formula & symmetry & system & theory & remark & result & experiment \\
\hline
NbNi$_5$ & #216 & - & r2SCAN & - & calculated energy gap 0.00 eV & - \\
Rh$_4$Ge$_3$Sb$_6$Se$_3$ & #148 & - & r2SCAN+rVV10 & - & V/N 22.5 Å³ per atom & - \\
TiNbHgB$_3$ & #164 & - & r2SCAN & - & E$_f$ -0.73 eV per atom & - \\
ZrTi$_2$C$_2$ & #166 & - & r2SCAN & - & V/N 13.4 Å³ per atom & - \\
Nb$_3$Ir$_5$ & #139 & - & r2SCAN & - & bulk modulus B 306 GPa & - \\
Mg2HfTiO6 & R3 & - & r2SCAN & - & ρ 5.71 g/cm³; decomposition energy (negative if stable) 35 meV atom⁻¹; cohesion energy 6.48 eV per atom & - \\
In$_2$O$_2$(CO$_3$) & #55 & - & HSE06 & - & calculated minimum direct band gap 3.61 eV; calculated band gap including spin-orbit coupling 3.48 eV & - \\
CsRh$_{28}$Te$_4$ & #123 & - & r2SCAN & - & V/N 18.2 Å³ per atom & - \\
CdZnSi2As4 & I-4 & - & r2SCAN & - & net spin moment 0.00 μ_B/atom & - \\
Re$_5$B$_6$ & #194 & dilute Cu dopant & r2SCAN & - & E$_{sol}$(Cu) 2.35 eV; E$_{sol}$(Cu) at the solubility limit 2.35 eV; volume change per Cu solute atom -1.3 Å³ & - \\
Re25Ga4 & I-43m & - & r2SCAN & - & bulk modulus B 329 GPa & - \\
PbTeSe$_3$ & #161 & - & r2SCAN+rVV10 & - & hydrogenic acceptor binding energy 6.9 meV; acceptor Bohr radius 42.7 Å; E$_b$ (hydrogenic donor) 45.9 meV; hydrogenic donor radius 6.1 Å; static dielectric constant for point-charge screening 24.3 & - \\
SnS & P213 & - & r2SCAN & - & high-frequency dielectric constant ε$_∞$ (r2SCAN) 9.44 & SnS (Pnma): electronic permittivity 14 (single crystal, along c, 300 K, oscillator fit to polarised far-infrared reflectivity) \\
Na$_2$CdSiSe$_4$ & #7 & - & HSE06 & - & calculated energy gap 2.97 eV & - \\
Ag6Al5Si6BO24 & P1 & - & HSE06 & - & calculated minimum direct band gap 3.96 eV; calculated band gap including spin-orbit coupling 3.92 eV; ρ 3.05 g/cm³; decomposition energy (negative if stable) 35 meV atom⁻¹ & - \\
rhombohedral Sb & #166 & - & r2SCAN+rVV10 & - & E$_f$ 0.00 eV per atom & Sb (amorphous, IV, explosive): formation enthalpy 2.54 kcal/mol (298 K, relative to crystalline Sb III) \\
LaOSe & #64 & $\mathrm{H_{i}}$ & r2SCAN, against HSE06's band edges & - & position of the defect's donor level below E$_{CBM}$ 0.88 eV; acceptor level above the VBM 0.52 eV; min(E$_T$ − E$_V$, E$_C$ − E$_T$) for the deepest defect level 0.52 eV; H⁺ interstitial formation energy at the valence band edge 1.40 eV & - \\
Ni$_5$BeGa$_2$B$_2$ & #127 & - & r2SCAN & - & net spin moment 0.00 μ_B/atom & - \\
Ta9O21(AsO4) & I-4 & - & r2SCAN & - & ρ 7.41 g/cm³; decomposition energy (negative if stable) -18 meV atom⁻¹; cohesion energy 7.09 eV per atom & - \\
Hf3Ni4Sb4 & I-42m & - & r2SCAN & - & rigidity modulus 72 GPa; modulus of elasticity in tension 180 GPa & - \\
CsTa13GaBi4 & P4mm & - & r2SCAN & - & rigidity modulus 24 GPa; modulus of elasticity in tension 64 GPa & - \\
Si$_2$H$_2$S$_3$ & #62 & - & HSE06+D3 & - & net spin moment 0.00 μ_B/atom & - \\
SrSO$_4$ & #141 & - & r2SCAN+U, scaled to measurement & relaxed in a mixed state, so perhaps too high & r²SCAN+U emission energy E$_{em}$ of Mn²⁺ 2.27 eV & - \\
Na$_6$WN$_4$ & #186 & - & r2SCAN & - & net spin moment 0.00 μ_B/atom & - \\
CuAlCl$_4$ & #61 & - & HSE06+D3 & - & V/N 23.7 Å³ per atom & CuAlCl4 (Pna21): volume 25.06 Å³/atom (293 K, diffraction) \\
K$_3$AgSn$_2$O$_6$ & #4 & - & r2SCAN & - & rigidity modulus 19 GPa; modulus of elasticity in tension 49 GPa & - \\
GeO$_2$ & #61 & - & r2SCAN+rVV10 & - & splitting between the lowest and next conduction bands at the conduction band minimum 2.67 eV; minimum splitting between the top two valence bands near the VBM 0.00 eV; minimum eigenvalue of the hole effective-mass tensor 1.36 mₑ; hole effective mass in the heaviest direction 7.31 mₑ; splitting between the spin-up and spin-down valence band maxima 0.00 eV; splitting between the top two valence bands at the VBM 0.03 eV & - \\
Hf$_2$Zr$_7$N$_{10}$ & #166 & - & r2SCAN & - & ρ 8.19 g/cm³; cohesion energy 7.14 eV per atom; electronic density of states at the Fermi level N(E$_F$) 0.243 per eV per atom & - \\
WOs$_2$Ir & #63 & - & r2SCAN & - & bulk modulus B 391 GPa & - \\
Sr$_{15}$HgSn$_8$O$_{32}$ & #6 & - & r2SCANh & - & E$_f$ -2.52 eV per atom & - \\
Ta$_3$Re$_2$(110) surface & #139 & - & r2SCAN & - & work function Φ 4.71 eV & - \\
Y2HfTe4S & Pnma & - & r2SCAN+rVV10 & - & V/N 26.9 Å³ per atom & - \\